Calculated properties

AsGa$_4$Sb$_3$ (space group Amm2, orthorhombic)
functional: DFT-PBEsol
volume: 27.1 Å³/atom

fluorite-type barium bromide
functional: DFT (LDA)
volume: 35.3 Å³/atom
expt.: BaBr2 (Pnma): volume 33.90 Å³/atom (diffraction)

Zr2Si3C5 (space group Imm2)
functional: PET-OMat-S (machine-learned potential)
volume: 11.7 Å³/atom

half-Heusler AsCoTi
functional: DFT (LDA)
volume: 13.8 Å³/atom